1. CaLa5Al3 (space group P63/mcm): r²SCAN real relative permittivity (n² − k²) at 633 nm -6.3, absorptive part ε2 of the complex permittivity for 633 nm light 24
2. AgCuNi₂N (space group P4/mmm): r²SCAN ρλ figure of merit along the worst transport axis 29.6 ×10⁻¹⁶ Ω m², spin polarization of the current -8 %
3. Ta₃CrSe₆ (space group P6₃22): r²SCAN mean net atomic charge of Cr from Bader analysis 1.17 e, mean net atomic charge of Ta from Bader analysis 1.48 e, mean net atomic charge of Se from Bader analysis -0.93 e
4. RbNa2GeF8 (space group P2/m): r²SCAN valence-band hole effective mass at an angle of 15° to c 15 m_0, hole effective mass at 15° from the a* axis 28 m_0
5. Zn₃Au₄Ba₂Ge (space group P4̄m2): r²SCAN Fermi-level density of states g(EF) in the presence of SOC 0.35 per eV per atom
6. Pr₂(C₂O₄)₃·6H₂O (space group P2₁/c): r²SCAN+rVV10 V/N 10.4 Å³/atom [observed: volume = 10.83 Å³/atom (298 K, diffraction)]
7. Zn₅Fe₂ (space group P4/mbm): r²SCAN relative change in magnetic moment per unit volumetric strain, (dM/M)/(dV/V) 0.92, bulk modulus 103 GPa
8. CaNiCuAs2 (space group I-4m2): r²SCAN real relative permittivity (n² − k²) at 633 nm -2.1, absorptive part ε2 of the complex permittivity for 633 nm light 13
9. BaN₆ (space group P2₁/m): r²SCAN elastic modulus c46 0.8 GPa
10. Cu₂Sr₃Ge₃ (space group Cmcm): r²SCAN Cu 3d electron count per atom (filled states) 9.8, centroid of the occupied Cu 3d PDOS (EF = 0) -2.92 eV, Ge 4s electron count per atom (filled states) 1.6, centroid of the occupied Ge 4s PDOS (EF = 0) -8.12 eV, Ge 4p electron count per atom (filled states) 3.7, centroid of the occupied Ge 4p PDOS (EF = 0) -1.87 eV
11. V₃NbC₂P₂ (space group P3m1): r²SCAN real relative permittivity (n² − k²) at 633 nm 1.4, absorptive part ε2 of the complex permittivity for 633 nm light 19
12. C20H16Br2CuN8S2 (space group P-1): r²SCAN+rVV10 local magnetic moment on Cu 0.56 Bohr magnetons, local magnetic moment on Br 0.10 Bohr magnetons
13. ZnIr₉V₂ (space group P4/mmm): r²SCAN ΔHf -0.38 eV/atom
14. InPt₃Na₂ (space group R3̄m): r²SCAN ħω_p (intraband, unscreened) 4.75 eV, minimum principal-axis bare plasma energy ħω_p,min 4.59 eV, plasmonic quality factor −ε1/ε2 at 633 nm 0.41, solar absorptance at zero transmittance 38 %, visible light transmittance of a 10 nm film 29 %, energy width ΔE of the hyperbolic window 0.00 eV
15. Zn₂IrMg₈ (space group Imm2): r²SCAN main component Vzz of the EFG tensor at Zn 2.35 ×10²¹ V/m², (Vxx − Vyy)/Vzz at the Zn site 0.54, modulus of the zinc nuclear quadrupole coupling e²Qq/h 6.94 MHz, highest Zn NQR frequency 1.98 MHz
16. Ni₂SrF₈ (space group C2): r²SCAN+U electron DOS effective mass 5.1 m_0, effective DOS Nc (T = 300 K) 2.9e+20 cm^-3, ΔE to next CB (same spin) 0.27 eV, E_CBM(opposite spin) − E_CBM 1.51 eV, mh 3.4 m_0, density of states effective mass of holes 2.5 m_0